First-principles data

When Fe2Ni4GeSi (P4/mmm) is calculated with GGA-PBE, the net magnetic moment μ is 0.73 Bohr magnetons per atom.

We ran PBE+U on EuMnSe2 (#62) and found that its net magnetic moment μ is 0.00 Bohr magnetons per atom.

When MnFe2 (C2/m) (-2.4% uniaxial strain along [001]) is calculated with GGA-PBEsol, the net magnetic moment μ is 0.00 Bohr magnetons per atom.

We ran revPBE on SrCaRu2O6 (#123) (at 8 GPa) (remark: doubtful) and found that its net magnetic moment μ is 0.34 Bohr magnetons per atom.

We ran PBE+U on MnO (I-4m2) (+0.75% biaxial strain in the (001) plane) and found that its net magnetic moment μ is 0.00 Bohr magnetons per atom.

Measurements on CoMnP (Pnma) find a saturation moment per atom of 1 μB (approximate). When CoMnP (#189) (started as P-62m) is calculated with GGA-PBE, the net magnetic moment μ is 0.96 Bohr magnetons per atom.

We ran r2SCAN meta-GGA on ScTiO3 (R-3c) and found that its net magnetic moment μ is 0.20 Bohr magnetons per atom.

We ran r2SCAN meta-GGA on Ti6AgAu (I4/mmm) (remark: doubtful) and found that its net magnetic moment μ is 0.58 Bohr magnetons per atom.

We ran r2SCAN meta-GGA on HfVSe4 (#7) and found that its net magnetic moment μ is 0.17 Bohr magnetons per atom.

We ran PBEsol+U on Ba3PbMn4O12 (#164) (remark: not the ground state) and found that its net magnetic moment μ is 0.60 Bohr magnetons per atom.

When MnFeCoPd (#25) (on the lattice of MnFeCoNi) is calculated with SCAN, the net magnetic moment μ is 0.02 Bohr magnetons per atom.

We ran DFT-LDA on CoW3 (#225) and found that its net magnetic moment μ is 0.29 Bohr magnetons per atom.

When Ti3Mn3InSb (#38) (+2.4% biaxial strain in the (001) plane) is calculated with GGA-PBEsol (remark: doubtful), the net magnetic moment μ is 0.59 Bohr magnetons per atom.

We ran GGA-PBEsol on MnCo4Ni3 (#115) (+2% uniaxial strain along [001], other dimensions held) and found that its net magnetic moment μ is 1.43 Bohr magnetons per atom.

We ran GGA-PBE on YV4Al8 (#139) and found that its net magnetic moment μ is 0.00 Bohr magnetons per atom.

We ran GGA-PBEsol on Sc2CoSiN4 (#187) and found that its net magnetic moment μ is 0.16 Bohr magnetons per atom.

When Ag2CdMnCl6 (R3) is calculated with HSE03, the net magnetic moment μ is 0.50 Bohr magnetons per atom.

We ran r2SCAN meta-GGA on CoPtAl2 (#225) (on the lattice of CoNiAl2) and found that its net magnetic moment μ is 0.29 Bohr magnetons per atom.

When IrCo2Ga3 (#123) (at 9 GPa) is calculated with vdW-DF-C09, the net magnetic moment μ is 0.07 Bohr magnetons per atom.

As measured, BaRuO3 (Pm-3m) has a saturation moment per atom of 0.16 μB (3C cubic perovskite). We ran GGA-PBE on cubic perovskite barium ruthenate (remark: doubtful) and found that its net magnetic moment μ is 0.40 Bohr magnetons per atom.

When Eu7Co4InGe12 (#83) is calculated with PBE+U, the net magnetic moment μ is 2.05 Bohr magnetons per atom.

When Ti2TaVO8 (#25) (+3% shear strain between [100] and [001]) is calculated with GGA-PBEsol, the net magnetic moment μ is 0.13 Bohr magnetons per atom.

In the lab, unstrained FeCoMnNi (fcc, Fm-3m) shows a saturation moment per atom of 0.19 μB (as-cast, not at 0 K). When FeCoMnNi (#47) (-2% uniaxial strain along [100]) is calculated with DFT-LDA, the net magnetic moment μ is 0.94 Bohr magnetons per atom.

We ran GGA-PBEsol on Cu3ZnO4 (#65) (remark: doubtful) and found that its net magnetic moment μ is 0.14 Bohr magnetons per atom.